Calculated properties

compound  space group  system  experiment  theory  remark  result
cuprite-type Ag2O  Pn-3m  (111) surface, 8.0 Å film  -  LDA  -  ionisation energy 5.4 eV
chalcopyrite CuInSe2  I-42d  (110) surface, 6.1 Å film  CuInSe2 (I-42d): ionisation energy 5.65 eV (single crystal, (011) face, photoelectron spectroscopy)  r2SCAN  -  ionisation energy 5.3 eV
zinc-blende AlP  F-43m  -  electronic permittivity 7.5 (300 K), refractive index 3 (zincblende, at 500 nm)  r2SCAN  -  direction-averaged optical dielectric constant 7.325; polarization-averaged long-wavelength refractive index 2.707; ne − no 0.000
BaAg2SnS4 (001) surface  I222, #23  4.2 Å thick film  bulk BaAg2SnS4 (orthorhombic, I222): band gap 1.88 eV (single crystal)  PBE  -  calculated electronic band gap 1.9 eV
α-Ga2O3  R-3c  (10-11) surface, 6.3 Å film  -  MACE-MPA-0+D3(BJ) (machine-learned potential)  -  surface formation energy 1.0 J m-2
W3MoS6Se2  Cm, #8  sheet, N = 2 layers  -  PBE+D3(BJ)  doubtful  ionisation energy 5.5 eV
CuPt-ordered GaP0.5As0.5 (11-20) surface  -  3.9 Å thick film  -  PBE0@PBE  -  ionisation energy 6.2 eV
ordered TiSi0.5Sn0.5 (100) surface  Pmn21, #31  3.8 Å thick film  -  PBE  -  electron work function 4.4 eV
TaWO4 (010) surface  Cmmm, #65  3.5 Å thick film  -  r2SCAN  -  electron work function 5.2 eV
Ti2N2O (010) surface  Cmc21, #36  9.1 Å thick film  -  PBEsol+U  -  calculated electronic band gap 2.2 eV
ordered Si0.5Ge0.25Sn0.25  R3m, #160  phosphorus on the silicon site (PSi) (next to 1 Ge and 3 Sn), 1 of 14 replaced  -  r2SCAN  -  cell parameter a 4.088 Å; lattice parameter c 20.05 Å; avg. dopant–NN distance (4 neighbors) 2.522 Å; relative variation of the volume per atom -0.373 %
ordered Cd0.25Zn0.75O  Pm, #6  -  Cd0.25Zn0.75O (alloy, P63mc): band gap 2.46 eV (film, near-band-edge luminescence)  HSE06@PBE  -  calculated electronic band gap 1.9 eV
Cd2SeTe  P3m1  As substituting for Te, 1 in 9  -  LDA  -  substitution energy E_sub 1.2 eV
SnSSe  -  Cl substituting for S in a sheet, 14.3% Cl  -  HSE06  -  calculated width of the largest electronic gap close to EF 1.604 eV; calculated ε(lowest unoccupied) − ε(highest occupied) 0.000 eV; largest atomic spin magnetic moment 0.097 μ_B
TiIrSi2  Pmc21  -  -  LDA  -  density of states N(E) averaged over approximately EF ± 0.4 eV 0.562 states/eV per atom
ordered Ta0.5Nb0.5N  Pm, #6  -  -  PBE  -  formation energy per atom -1.2 eV per atom
Li4Cl3Br  R-3m  -  -  PET-OMat-S (machine-learned potential)  -  G_VRH 18.77 GPa; aggregate Young's modulus Y (VRH) 46.42 GPa; elastic constant C11 57.71 GPa; elastic constant C12 17.62 GPa; elastic constant C13 13.32 GPa; elastic constant C33 60.71 GPa
TiNbCo4  F-43m, #216  neutral niobium-site vacancy (VNb), relative to the pure elements, supercell of 24 atoms  -  MACE-MPA-0 (machine-learned potential)  -  formation energy 2.7 eV
NbWCN  Pmm2, #25  bismuth on the tungsten site (BiW), 25% Bi-doped  -  SCAN  -  density of states N(E) averaged over approximately EF ± 0.4 eV 0.248 states/eV per atom
ZrSSe  R3m, #160  sheet, N = 3 layers  -  LDA  doubtful  ionisation energy 6.1 eV
InGaAl2Sb4  R3m  (11-20) surface, 8.8 Å film  -  PBEsol  -  EA 4.1 eV
In2GaAl2As5  R3m, #160  -  -  PET-OMAD-S (machine-learned potential)  -  bulk elastic modulus 60 GPa
GaS  R-3m, #166  sheet, N = 2 layers  -  LDA  -  EA 4.2 eV
BN  P-6m2, #187  carbon on the nitrogen site (CN) (site 1 of 2), 12.5% C-doped  -  r²SCAN+rVV10  -  cell parameter a 2.526 Å; lattice parameter c 6.492 Å; avg. dopant–NN distance (3 neighbors) 1.495 Å; relative variation of the volume per atom 1.790 %
NiCuAl (010) surface  Cm, #8  8.2 Å thick film  -  r2SCAN  -  electron work function 4.3 eV
ordered InTe0.5Se0.5  Pmn21, #31  sheet, N = 2 layers  -  MACE-MPA-0+D3(BJ) (machine-learned potential)  -  energy of cleavage 0.3 J m-2
TaMoS2Se2  P-6m2, #187  neutral selenium-on-molybdenum antisite (SeMo), 24 atoms per supercell  -  PBE+D3(BJ)  -  mean outward displacement of first-shell atoms from the defect site 0.110 Å; largest displacement of a host atom 0.177 Å
YSc2InN4  I-4m2, #119  neutral scandium-on-yttrium antisite (ScY), 32 atoms per supercell  -  PBEsol  -  mean outward displacement of first-shell atoms from the defect site -0.063 Å; largest displacement of a host atom 0.076 Å
YB6  Pm-3m, #221  neutral yttrium-site vacancy (VY), 28 atoms per supercell  -  PBEsol  -  mean outward displacement of first-shell atoms from the defect site -0.009 Å; largest displacement of a host atom 0.012 Å
Ag3CuSn2 (010) surface  Immm, #71  6.3 Å thick film  -  PBE  doubtful  density of states N(E) averaged over approximately EF ± 0.2 eV 0.384 states/eV per atom
ordered GeSe0.5S0.5  -  sheet  -  HSE06  -  calculated electronic band gap 1.9 eV
PtNiGe2 (010) surface  Pmc21, #26  17.9 Å thick film  -  PBE  -  calculated electronic band gap 0.0 eV